Simulation summary

Q: What does PBE+D3(BJ) give for Sb3AsP4 [P1]?
A: The formation energy is 0.1 eV per atom.

Q: What does PBEsol+D3(BJ) give for an ultrathin sheet of Zn2NCl [R3m, No. 160] (2-layer stack)?
A: The computed electronic band gap is 0.0 eV.
In experiments on bulk Zn2NCl (Pna21), the band gap is 3.21 eV.

Q: What does GGA-PBEsol give for the (111) surface of Cu3Au-type Ni3Pt (thickness t = 4.2 Å)?
A: The work function φ is 5.3 eV.

Task: estimate the GGA-PBEsol result for a (001) film of K (about 8 Å thick).
Answer: work function φ 2.1 eV

Q: What does r²SCAN give for the (110) surface of NbNi2Al [Fm-3m, No. 225] (thickness t = 8.4 Å)?
A: The density of states within about 0.2 eV of the Fermi energy is 0.738 states/eV per atom.

Task: estimate the GGA-PBEsol result for ordered Ga0.6Al0.4As0.4Sb0.6 [Cm, No. 8].
Answer: average electron effective mass 0.04 m0

Task: estimate the PET-OMat-S (machine-learned potential) result for the (100) surface of TaWN2 [Imm2, No. 44] (thickness t = 4.4 Å).
Answer: γ_surf 2.3 J/m2

Task: estimate the GGA-PBEsol result for ordered In0.75Ga0.25Sb [P-43m, No. 215].
Answer: volume 33 A^3/atom

Task: estimate the r²SCAN+D3(BJ) result for substitutional iodine on the selenium site (I_{Se}) (site 2 of 3) in ordered TiS0.5Se1.5 [P3m1, No. 156] (1 in every 12 substituted).
Answer: density of states within about 0.4 eV of the Fermi energy 0.279 states/eV per atom

Q: What does GGA-PBEsol give for the (110) surface of zinc-blende SnC [F-43m, No. 216] (H-terminated 8.9 Å slab)?
A: The distance between the slab's top and bottom atomic planes, not counting H is 7.097 Å and the smallest separation between two non-hydrogen atoms is 2.155 Å.

Task: estimate the vdW-DF2 result for Au substituting for Fe (next to 4 Co, 4 Fe and 4 Ni) in Fe5Co2PtNi2 [P4mm] (20% Au).
Answer: density of states within about 0.4 eV of the Fermi energy 0.868 states/eV per atom, spin polarization P close to the Fermi level -58.36 %, total spin moment per cell 15.77 μB and largest single-site spin moment (m_max) 2.821 μB

Q: What does DFT-LDA give for a (100)-oriented film of MgZn2Te3 (~11 Å slab cut parallel to the {110} planes of the cubic parent structure)?
A: The CBM depth below vacuum is 3.4 eV.

Q: What does r²SCAN give for the (11-20) surface of Y2OTe2 [P-6m2, No. 187] (thickness t = 8.0 Å)?
A: The CBM depth below vacuum is 3.2 eV.

Task: estimate the optB88-vdW result for a (0001)-oriented film of Cu (approximately 14 Å thick, with Co on the outermost Cu sites).
Answer: density of states within about 0.2 eV of the Fermi energy 0.742 states/eV per atom, spin polarization P close to the Fermi level -56.87 % and largest single-site spin moment (m_max) 1.676 μB

Task: estimate the r²SCAN result for a sheet of WTeS [C2/m] (2 layers).
Answer: ionisation energy 4.8 eV

Q: What does Tersoff (force field) give for Si?
A: The incompressibility is 98 GPa.
Experiment gives it a bulk modulus of 98 GPa (cubic diamond, 298 K).

Q: What does DFT-LDA give for the (001) surface of monoclinic ZrO2 [P21/c] (5.2 Å film)?
A: The γ_surf is 1.6 J/m2.
Experiment gives ZrO2 (monoclinic, P21/c) a mean surface energy of 1.9 J/m² (surface enthalpy, derived from experimental data).

Q: What does revPBE+D3 give for neutral interstitial sulfur (S_{i}) in BiSb3S3Te3 [Cm, No. 8] (30 atoms per supercell, pure elements as reference) (remark: doubtful: it includes the strain energy of another functional's geometry)?
A: The formation enthalpy is 1.0 eV.

Q: What does r²SCAN give for the (111) surface of C [Fd-3m] (16.5 Å film, hydrogen-capped)?
A: The ionisation energy is 3.5 eV.

Task: estimate the GGA-PBEsol result for the (110) surface of ZnCdTe2 [I-42d] (6.7 Å film).
Answer: γ_surf 0.3 J/m2

Q: What does revPBE give for the (010) surface of ordered Hf1.5Ti0.5N [Amm2, No. 38] (thickness t = 3.7 Å)?
A: The computed electronic band gap is 0.0 eV.

Task: estimate the GGA-PBEsol result for a neutral aluminum vacancy (V_{Al}) (12-fold site) in ThCr4Al8 [I4/mmm, No. 139] (26 atoms/cell).
Answer: density of states within about 0.4 eV of the Fermi energy 0.833 states/eV per atom, spin polarization P close to the Fermi level -7.20 %, total spin moment per cell 4.391 μB and largest single-site spin moment (m_max) 1.027 μB

Task: estimate the PET-OMat-S (machine-learned potential) result for C54 TiSi2.
Answer: volume 14 A^3/atom
Experimentally, TiSi2 (Fddd) has a volume of 14.14 Å³/atom (diffraction).

Q: What does GGA-PBEsol give for ReCrO6 [P4/mmm, No. 123] (remark: doubtful)?
A: The unit cell dimension a is 3.677 Å, the c is 7.331 Å, the density is 5.600 g/cm³, the ⟨d_NN⟩ is 1.835 Å and the average distance between Cr and its 6 nearest neighbours is 1.838 Å.

Q: What does r²SCAN give for the (10-11) surface of Rb2CO3 [P63/mcm] (4.1 Å film)?
A: The ⟨d_NN⟩ is 1.804 Å, the distance between the top and bottom atomic planes of the slab is 2.766 Å and the separation of the closest pair of atoms is 1.296 Å.

Task: estimate the SevenNet-0 (machine-learned potential) result for substitutional germanium on the gallium site (Ge_{Ga}) (site 3 of 3) in ordered In0.5Ga1.5O3 [R3, No. 146] (1 in every 12 substituted).
Answer: ΔE_sub 1.1 eV

Q: What does GGA-PBEsol give for substitutional gallium on the zinc site (Ga_{Zn}) (site 3 of 4) in ordered Mg0.125Zn0.875O [Amm2, No. 38] (1 in every 14 substituted)?
A: The unit cell dimension a is 3.232 Å, the b lattice parameter is 12.90 Å, the c is 9.107 Å, the average distance from the dopant site to its 4 nearest neighbors is 1.887 Å and the volume change per atom is 0.733 %.

Q: What does GGA-PBE give for ordered Cd0.75Hg0.25S [Pm, No. 6]?
A: The volume is 26 A^3/atom.

Task: estimate the GGA-PBE result for substitutional iridium on the ruthenium site (Ir_{Ru}) in RuFeNiAl [F-43m, No. 216] (1 in every 8 substituted).
Answer: total spin moment per cell 32.48 μB and largest single-site spin moment (m_max) 2.983 μB

Q: What does GGA-PBEsol give for the (110) surface of CdO [F-43m] (9.0 Å film)?
A: The γ_surf is 0.8 J/m2.
Measurements on CdO (Fm-3m) find a mean surface energy of 0.5 J/m² (rough surface enthalpy from heat of dissolution of powder, heat of solution calorimetry).

Q: What does r²SCAN give for the (110) surface of zinc-blende NbN (thickness t = 11.8 Å)?
A: The γ_surf is 0.6 J/m2.

Q: What does AM05 give for VSn3O8 [Immm, No. 71]?
A: The largest single-site spin moment (m_max) is 0.925 μB and the energy of mixing ΔE_mix (reference states: VO2 and SnO2, both in space group P42/mnm) is 48.09 meV per atom.